Compound; Space group; System; measured; Functional; Remark; Result
6H-zinc sulfide; P63mc; -; band gap 3.84 eV (6H); HSE; -; "computed widest gap near the Fermi level 3.315 eV; computed gap between filled and empty levels 3.315 eV"
B4N3P; Amm2; neutral vacancy on the B sublattice (next to 2 N), 64 atoms/cell; -; HSE; -; "computed widest gap near the Fermi level 1.766 eV; computed gap between filled and empty levels 0.000 eV"
YGaAl2N4; Pm; -; -; DD-PBE0; -; "computed widest gap near the Fermi level 3.590 eV; computed gap between filled and empty levels 3.590 eV"
Pb4S3Se; P2/m; neutral Se-on-S antisite (site 1 of 3), 32-atom cell; -; HSE; -; "computed widest gap near the Fermi level 0.680 eV; computed gap between filled and empty levels 0.680 eV"
CdZn7SeTe7; P1; neutral Te-on-Zn antisite (site 6 of 7), 32-atom cell; -; HSE; -; "computed widest gap near the Fermi level 1.234 eV; computed gap between filled and empty levels 1.234 eV"
In2GaAl3P6; C2; neutral vacancy on the P sublattice (next to 2 Al and 2 In), 36 atoms/cell; -; N12-SX; doubtful: a hybrid seldom loses a moment, so this one has probably kept a false state from its start; "computed widest gap near the Fermi level 1.416 eV; computed gap between filled and empty levels 0.000 eV; net spin moment of the cell 0.000 μB; largest spin moment on one atom 0.000 μB"
Mo2SSe2Te; -; O-on-S substitution in a sheet, 1 of 6 replaced; -; HISS; -; "computed widest gap near the Fermi level 1.829 eV; computed gap between filled and empty levels 1.829 eV"
BiGaO3; Cm; neutral vacancy on the Bi sublattice, 30 atoms/cell; -; HSE; -; "computed widest gap near the Fermi level 2.461 eV; computed gap between filled and empty levels 1.106 eV; net spin moment of the cell 1 μB; largest spin moment on one atom 0.250 μB"
Al2B4N5As; Cm; Si-on-Al substitution (site 1 of 2), 1 of 8 replaced; -; HSE; -; "computed widest gap near the Fermi level 0.414 eV; computed gap between filled and empty levels 0.000 eV"
PdSe6Cl2; P21/c; As substituting for Se (site 1 of 3), 1 in 24; -; HSE; -; "computed widest gap near the Fermi level 1.356 eV; computed gap between filled and empty levels 1.356 eV; net spin moment of the cell 1 μB; largest spin moment on one atom 0.398 μB"
KCrC4H4O10; C2/m; neutral F interstitial, 40-atom cell; -; r²SCAN; doubtful; computed widest gap near the Fermi level 1.444 eV
Ga2Al3BAs6; Cm; neutral Al self-interstitial, 72 atoms/cell; -; HSE; -; "computed widest gap near the Fermi level 0.814 eV; computed gap between filled and empty levels 0.814 eV; net spin moment of the cell 1 μB; largest spin moment on one atom 0.077 μB"
Hg5ZnSeTe5; P1; neutral antisite Zn on the Hg sublattice (site 3 of 5), 36 atoms/cell; -; HISS; -; "computed widest gap near the Fermi level 0.468 eV; computed gap between filled and empty levels 0.468 eV"
sulfur trioxide; P21/c; Nb-on-S substitution, 1 of 8 replaced; -; DD-RSH-CAM; doubtful; computed widest gap near the Fermi level 7.099 eV
Cd4Zn2STe5; P1; Al-on-Zn substitution (site 1 of 2), 1 of 6 replaced; -; HSE; -; "computed widest gap near the Fermi level 1.335 eV; computed gap between filled and empty levels 0.000 eV"
Ga6Al2P3As5; Pm; neutral antisite As on the Al sublattice (site 2 of 2), 32 atoms/cell; -; HSE; -; "computed widest gap near the Fermi level 0.336 eV; computed gap between filled and empty levels 0.336 eV"
Zn8S3Se4Te; Pm; -; -; r²SCAN; -; "computed widest gap near the Fermi level 1.363 eV; computed gap between filled and empty levels 1.363 eV"
α-zinc orthovanadate; -; Ir-on-vanadium substitution, 1 of 4 replaced; undoped Zn3V2O8 (Cmce): band gap 2.96 eV (powder, UV-vis absorption edge with integrating sphere); HSE; -; "computed widest gap near the Fermi level 2.483 eV; computed gap between filled and empty levels 2.483 eV"
CsAgBr2Cl; I4/mmm; Se substituting for Cl, 1 in 6; -; HSE; doubtful: the moment doesn't fit the electron count, so bands are partly filled on this k-mesh; "computed widest gap near the Fermi level 2.134 eV; computed gap between filled and empty levels 0.000 eV; net spin moment of the cell 2.5 μB; largest spin moment on one atom 0.571 μB"
Cs3RbCu2P2; Pm; -; -; HSE; -; "computed widest gap near the Fermi level 1.517 eV; computed gap between filled and empty levels 1.517 eV"
La3BiO6; R-3; S-on-O substitution (site 2 of 2), 1 of 24 replaced; -; HSE; -; "computed widest gap near the Fermi level 3.997 eV; computed gap between filled and empty levels 3.997 eV"
BaGe2P2; P42mc; Sr substituting for Ba (14-fold site), 1 in 8; -; HSE; -; "computed widest gap near the Fermi level 1.213 eV; computed gap between filled and empty levels 1.213 eV"
Zn8S5Te3; Cm; Al-on-Zn substitution (site 6 of 8), dopant: Al, 6.25%; -; r²SCAN; -; "computed widest gap near the Fermi level 1.373 eV; computed gap between filled and empty levels 0.000 eV"
NaBa3BiO6; R-3c; F substituting for O, 1 in 24; -; HSE; -; "computed widest gap near the Fermi level 1.510 eV; computed gap between filled and empty levels 1.323 eV; net spin moment of the cell 1 μB; largest spin moment on one atom 0.182 μB"
Ge6SSe3Te2; P3m1; neutral vacancy on the Ge sublattice (site 6 of 6), 36 atoms/cell; -; mTASK; -; "computed widest gap near the Fermi level 1.033 eV; computed gap between filled and empty levels 0.000 eV"
NaRaIrH6; F-43m; neutral antisite Ir on the Na sublattice, 36 atoms/cell; -; HSE; doubtful; computed widest gap near the Fermi level 2.077 eV
Pb6SnS3Se4; P1; -; -; HSE; -; "computed widest gap near the Fermi level 0.478 eV; computed gap between filled and empty levels 0.478 eV"
LiLuC2O6; R-3; -; -; HSE; -; "computed widest gap near the Fermi level 6.570 eV; computed gap between filled and empty levels 6.570 eV"
beta-zinc oxalate; -; -; -; LDA; -; "computed widest gap near the Fermi level 3.197 eV; computed gap between filled and empty levels 3.197 eV"
HfTiPt2Se8; C2; neutral antisite Hf on the Pt sublattice (site 2 of 2), 36 atoms/cell; -; HSE06+D3(BJ); -; "computed widest gap near the Fermi level 1.102 eV; computed gap between filled and empty levels 1.102 eV"
KCuS; Pnma; -; -; HSE12s; -; "computed widest gap near the Fermi level 3.260 eV; computed gap between filled and empty levels 3.260 eV"
SiGe; Pmmn; neutral Si-on-Ge antisite, 32-atom cell; Si0.5Ge0.5 (alloy, amorphous): optical gap 1.45 eV (film, hydrogenated a-Si,Ge:H, about 50 at.% Ge, glow discharge, Tauc plot); r²SCAN+rVV10; -; "computed widest gap near the Fermi level 0.399 eV; computed gap between filled and empty levels 0.399 eV"